MS-B86bl predicts that YNi$_4$In [F$\bar{4}$3m] (remark: doubtful: it includes the strain energy of another functional's geometry) has an enthalpy of formation of -0.37 eV/atom. DFT-LDA predicts that CrHfCN [I$\bar{4}$m2] (superlattice with a 1 + 1 repeat) has an enthalpy of formation of -0.81 eV/atom. r2SCAN meta-GGA gives Ru$_2$BC [P$\bar{6}$m2] (superlattice with a 2 + 2 repeat) an enthalpy of formation of 0.06 eV/atom. HSE06 hybrid DFT gives MgNbFeCo [P4/mmm] (superlattice with a 2 + 2 repeat) a N(E) within ~0.4 eV of E$_F$ of 0.157 states/eV per atom. HSE06 hybrid DFT predicts that ordered Zn$_{0.5}$Cd$_{0.5}$SbP [Pm] (superlattice with a 2 + 2 repeat) (remark: doubtful: it includes the strain energy of another functional's geometry) has an enthalpy of formation of 0.22 eV/atom. r2SCAN+SOC predicts that manganese disulfide (MnS$_2$) [P$\bar{3}$m1] has a net magnetic moment μ of 1.00 μB/atom. DFT-LDA gives Rb2MnBr2Cl2 [I4/mmm] (1 + 1 superlattice) (remark: not the ground state) a polycrystalline Poisson's ratio ν (Hill average) of 0.368, a polycrystalline longitudinal sound velocity of 3.268 km s⁻¹, a polycrystalline transverse sound velocity of 1.491 km s⁻¹ and a Debye temperature from elastic constants of 164.5 K. PET-OMat-S (machine-learned potential) gives HfTaW2Si2 [Fmm2] an arithmetic mean of the Voigt and Reuss shear moduli of 104.5 GPa, a Hill-averaged Young's modulus of 270.8 GPa, a polycrystalline Poisson's ratio ν (Hill average) of 0.295, a polycrystalline longitudinal sound velocity of 5.121 km s⁻¹, a polycrystalline transverse sound velocity of 2.760 km s⁻¹ and a Debye temperature from elastic constants of 365.6 K. r2SCAN meta-GGA gives TaTiSi [P4/mbm] (superlattice with a 1 + 1 repeat) a computed E$_g$ of 0.00 eV. DFT (PBEsol) gives NbIr3 [P63/mmc] a N(E) within ~0.4 eV of E$_F$ of 0.409 states/eV per atom. DFT (PBEsol) predicts that ZnAsP [R3m] has a N(E) within ~0.4 eV of E$_F$ of 0.319 states/eV per atom. DFT-LDA gives wurtzite zinc sulfide [P6$_3$mc] an average electron effective mass of 0.16 m0. In experiments on it, the electron mass is 0.28 m_e (experimental value quoted from Madelung's 1992 compilation). DFT (PBEsol) gives NiAl$_2$ [Fm$\bar{3}$m] a polycrystalline Poisson's ratio ν (Hill average) of 0.301, a polycrystalline longitudinal sound velocity of 6.804 km s⁻¹, a polycrystalline transverse sound velocity of 3.631 km s⁻¹ and a Debye temperature from elastic constants of 491.0 K. PBEsol+DMFT predicts that TiIr [P4/mmm] has a computed E$_g$ of 0.00 eV. Experimentally, TiIr (phase not stated) has a band gap of 0 eV (a metal, no gap). optPBE-vdW gives Zn$_2$VS$_4$ [I$\bar{4}$] an optical reflectivity at a wavelength of 589 nm of 26.85 %, an index of refraction n for 589 nm light of 3.095, an optical extinction coefficient at a wavelength of 589 nm of 0.395, an index of refraction n for 193 nm light of 2.113 and an optical extinction coefficient at a wavelength of 193 nm of 1.117. rev-vdW-DF2 gives niobium ditelluride (NbTe$_2$) [P$\bar{6}$m2] (remark: doubtful: it includes the strain energy of another functional's geometry) an enthalpy of formation of -0.40 eV/atom. PET-MAD-S 1.6 (machine-learned potential) gives TaRu [P4/nmm] an enthalpy of formation of -0.20 eV/atom. MS1 gives aluminum telluride (Al$_2$Te$_3$) [I4$_1$md] a mean atomic volume of 36.7 Å³/atom. r2SCAN meta-GGA predicts that TlAgS [P4/nmm] has an enthalpy of formation of -0.28 eV/atom. When TlAgS (phase not stated) is measured, the formation enthalpy is -73.3 kJ/mol (298 K, EMF). r2SCAN meta-GGA predicts that NbMoCN [P$\bar{3}$m1] (superlattice with a 2 + 2 repeat) has a calculated density of 8.286 g/cm³, a mean nearest-neighbor separation of 2.211 Å, a lattice parameter a of 2.947 Å, a unit cell dimension c of 11.45 Å, an average bond length from N to its 6 closest atoms of 2.221 Å and an average bond length from C to its 6 closest atoms of 2.226 Å. HSE06 hybrid DFT predicts that Cd$_2$HfAlPd$_4$ [P4/mmm] (superlattice with a 1 + 1 repeat) has a computed E$_g$ of 0.00 eV. GAM predicts that FeCoNi2 [P4/mmm] has a computed E$_g$ of 0.00 eV. SevenNet-l3i5 (machine-learned potential) predicts that ZnCoPd$_6$ [P$\bar{6}$m2] (superlattice with a 1 + 1 repeat) has a B$_0$ of 171 GPa. r2SCAN+rVV10 predicts that ZrSnS$_4$ [C2/m] has a 50th-percentile optical transition energy of 4.998 eV.